{"compound": "MnCoNiAl", "space_group": "P4mm", "system": "+2.25% shear strain between [110] and [001]", "method": "r2SCAN meta-GGA", "density of states within about 0.2 eV of the Fermi energy [states/eV per atom]": 0.348, "average Fermi velocity [10⁵ m/s]": 4.563, "spin polarization near the Fermi level [%]": 16.03, "largest single-site spin moment (m_max) [μ_B]": 3.456}
{"compound": "HgZn3Se4", "space_group": "P3m1, no. 156", "method": "GLLB-SC", "me* [m₀]": 0.08}
{"compound": "In2Al3N5", "space_group": "R3m, no. 160", "system": "+1% equibiaxial strain in (0001)", "method": "DFT (PBEsol)", "average volume per atom [Å3/atom]": 12.6}
{"compound": "Li3Sb (lithium antimonide)", "space_group": "Fm-3m, no. 225", "system": "+2.4% equibiaxial strain in (111)", "method": "GLLB-SC", "calculated direct band gap [eV]": 2.908, "measured": "Li3Sb (Fm-3m): smallest direct gap 3.1 eV (film, optical)"}
{"compound": "Ga4SbAs3", "space_group": "P-43m, no. 215", "method": "DFT (PBEsol)", "lattice constant a [angstrom]": 5.778, "mass per unit volume [g/cc]": 5.383, "mean nearest-neighbour distance [angstrom]": 2.489, "shortest bond length from Ga to its first coordination sphere [angstrom]": 2.475, "d_max from Ga to its first coordination shell [angstrom]": 2.587}
{"compound": "InGaAlN3", "space_group": "P3m1, no. 156", "method": "HSE06@PBE", "calculated band gap Eg [eV]": 2.34}
{"compound": "LiIn", "space_group": "Pm-3m, no. 221", "method": "r2SCAN meta-GGA", "remark": "doubtful", "density of states within about 0.2 eV of the Fermi energy [states/eV per atom]": 0.281}
{"compound": "WSeS (tungsten sulfoselenide)", "system": "2D slab, +0.75% uniaxial strain along the shortest lattice vector", "method": "GFN1-xTB (tight binding)", "harmonic average of the effective mass of holes over crystal directions [m₀]": 0.764, "strain-induced change in total energy [meV/atom]": 0.582, "uniaxial stress as force per unit width (positive for tension) [N/m]": 0.809}
{"compound": "Sn4PbGe5", "space_group": "R3m, no. 160", "method": "GFN1-xTB (tight binding)", "average volume per atom [Å3/atom]": 29.3}
{"compound": "CsKSnCl6", "space_group": "P42/mmc", "method": "MACE-MPA-0 (machine-learned potential)", "frequency of the highest optical mode at Γ in the computed cell [1/cm]": 290.1, "E − E(F-43m ordering) [meV/atom]": -0.575}
{"compound": "TaMoCN", "space_group": "Pmm2, no. 25", "method": "DFT-LDA", "remark": "doubtful: it includes the strain energy of another functional's geometry", "ΔHf [eV/atom]": -0.79}
{"compound": "Ag11CuSn4", "space_group": "Amm2, no. 38", "system": "+1.6% equibiaxial strain in (001)", "method": "DFT (PBEsol)", "density of states within about 0.4 eV of the Fermi energy [states/eV per atom]": 0.264, "strain-induced change in total energy [meV/atom]": 2.970, "mean in-plane stress σ∥ (positive = tensile) [GPa]": 1.524}
{"compound": "Cr2Cl5", "space_group": "C2/c, no. 15", "method": "DFT (PBE)", "largest single-site spin moment (m_max) [μ_B]": 3.268}
{"compound": "Pb8S3Se5", "space_group": "Pm", "system": "-0.8% biaxial strain in the (001) plane", "method": "HSE06 hybrid DFT", "calculated band gap Eg [eV]": 0.73}
{"compound": "Zr2Ni8AgGa", "space_group": "R3m, no. 160", "method": "DFT (PBE)", "ΔHf [eV/atom]": -0.40}
{"compound": "ScAl3N4", "space_group": "Pm-3m", "method": "WC", "harmonic average of the effective mass of holes over crystal directions [m₀]": 0.420}
{"compound": "lacunar spinel Mo4AlS8", "space_group": "F-43m, no. 216", "method": "r2SCAN meta-GGA", "net spin moment [μB per atom]": 0.08}
{"compound": "Ni4FeRu3", "space_group": "R-3m, no. 166", "system": "external pressure of 2.5 GPa", "method": "DFT (PBE)", "net spin moment [μB per atom]": 0.53}
{"compound": "Sr2ZrTiO6", "space_group": "I4/m", "method": "rev-vdW-DF2", "me* [m₀]": 0.73}
{"compound": "In5AlN6", "space_group": "P3m1", "method": "DFT (PBEsol)", "mass per unit volume [g/cc]": 6.480, "mean nearest-neighbour distance [angstrom]": 2.084, "lattice constant a [angstrom]": 3.463, "lattice constant c [angstrom]": 16.91, "mean distance between the indium site and the 4 closest atoms [angstrom]": 2.141}
{"compound": "Y9Sc2InN12", "space_group": "C2/m, no. 12", "system": "under uniaxial strain of +3% in the [001] direction", "method": "DFT (PBEsol)", "calculated direct band gap [eV]": 0.928}
{"compound": "RbPbI2Br", "space_group": "Pmmm, no. 47", "system": "input space group Pmmm, No. 47", "method": "DFT (PBEsol)", "lattice constant a [angstrom]": 4.497, "b [angstrom]": 5.788, "lattice constant c [angstrom]": 8.291, "mass per unit volume [g/cc]": 4.820, "mean nearest-neighbour distance [angstrom]": 3.264, "shortest Pb nearest-neighbor distance [angstrom]": 2.894}
{"compound": "chalcopyrite MgSiP2", "space_group": "I-42d", "method": "DFT (PBEsol)", "average volume per atom [Å3/atom]": 20.7, "measured": "volume 20.65 Å³/atom (diffraction)"}
{"compound": "AuBiO2", "space_group": "P3m1, no. 156", "method": "PBE+D3(BJ)", "remark": "doubtful", "harmonic average of the effective mass of holes over crystal directions [m₀]": 1.212}